Lattice constant c, by material and method

### Dy2O2Te (I4/mmm)
| source | value | notes |
|---|---|---|
| DFT (PBE) | 12.69 Å | calculated |
| lab | 12.39 Å | powder X-ray diffraction |
| lab | 12.403 Å | X-ray diffraction |

### Ta2AlC MAX phase (P63/mmc)
| source | value | notes |
|---|---|---|
| DFT (r2SCAN) | 13.93 Å | calculated |
| PBE0 | 13.86 Å | calculated |
| DFT-LDA | 13.75 Å | calculated |
| lab | 13.83 Å | - |
| lab | 13.863 Å | powder, X-ray diffraction |
| lab | 13.8 Å | MAX phase |

### K3NO3 (I4cm)
| source | value | notes |
|---|---|---|
| DFT (r2SCAN) | 10.37 Å | calculated |
| lab | 10.463 Å | diffraction |

### SrNiSn3 (I4mm)
| source | value | notes |
|---|---|---|
| DFT (r2SCAN) | 10.9 Å | calculated |
| lab | 10.88 Å | diffraction |
| lab | 10.966 Å | X-ray powder diffraction |

### Nd4InSbS9 (P43212)
| source | value | notes |
|---|---|---|
| DFT-LDA | 27.49 Å | calculated |
| DFT (PBE) | 28.09 Å | calculated |
| PBE0 | 27.94 Å | calculated |
| lab | 27.829 Å | 293 K, diffraction |

### ZrHg (P4/mmm)
| source | value | notes |
|---|---|---|
| DFT (r2SCAN) | 4.257 Å | calculated |
| lab | 4.17 Å | tetragonal, AuCu type |

### Lu5Si3 (P63/mcm)
| source | value | notes |
|---|---|---|
| PBE0 | 6.168 Å | calculated |
| DFT (r2SCAN) | 6.13 Å | calculated |
| DFT-LDA | 5.973 Å | calculated |
| lab | 6.142 Å | diffraction |
| lab | 6.14 Å | Mn5Si3 type |
| lab | 6.13 Å | Mn5Si3 type |

### URuGa (P-62m)
| source | value | notes |
|---|---|---|
| DFT (PBEsol) | 4.063 Å | calculated |
| lab | 3.81 Å | Fe2P type |
| lab | 3.818 Å | Fe2P type |
| lab | 3.836 Å | - |

### SNF (P-421c)
| source | value | notes |
|---|---|---|
| r²SCAN+D3(BJ) | 4.183 Å | calculated |
| lab | 4.299 Å | single crystal, X-ray diffraction |

### CeZn5 (P6/mmm)
| source | value | notes |
|---|---|---|
| DFT (PBEsol) | 4.18 Å | calculated |
| lab | 4.28 Å | diffraction |
| lab | 4.265 Å | diffraction |
| lab | 4.17 Å | hexagonal |

### WC-type MoN (P-6m2)
| source | value | notes |
|---|---|---|
| DFT (PBE) | 2.852 Å | calculated |
| DFT (r2SCAN) | 2.842 Å | calculated |
| DFT (PBEsol) | 2.825 Å | calculated |
| lab | 2.81 Å | Bh |
| lab | 2.804 Å | WC type |
| lab | 2.8 Å | Bh (WC type) |

### tetragonal Fe2B (I4/mcm)
| source | value | notes |
|---|---|---|
| hybrid DFT (HSE06) | 4.238 Å | calculated |
| DFT (r2SCAN) | 4.236 Å | calculated |
| PBE0 | 4.305 Å | calculated |
| lab | 4.248 Å | CuAl2 type |
| lab | 4.24 Å | CuAl2 type (C16) |

### ScPdGe (P-62m)
| source | value | notes |
|---|---|---|
| DFT (PBEsol) | 3.92 Å | calculated |
| lab | 3.925 Å | Guinier powder X-ray diffraction |

### PH4Br (P4/nmm)
| source | value | notes |
|---|---|---|
| HSE06+D3 | 4.355 Å | calculated |
| r²SCAN+D3(BJ) | 4.348 Å | calculated |
| lab | 4.378 Å | tetragonal |

### Tl2CdSnSe4 (I-42m)
| source | value | notes |
|---|---|---|
| hybrid DFT (HSE06) | 6.951 Å | calculated |
| PBE0 | 6.946 Å | calculated |
| DFT-LDA | 6.724 Å | calculated |
| lab | 6.857 Å | X-ray diffraction |
| lab | 6.857 Å | polycrystal, powder X-ray diffraction |

### Gd2Zn6Ge3 (P-62m)
| source | value | notes |
|---|---|---|
| PBE+U | 4.059 Å | calculated |
| DFT (PBEsol) | 3.982 Å | calculated |
| lab | 4.029 Å | X-ray powder diffraction |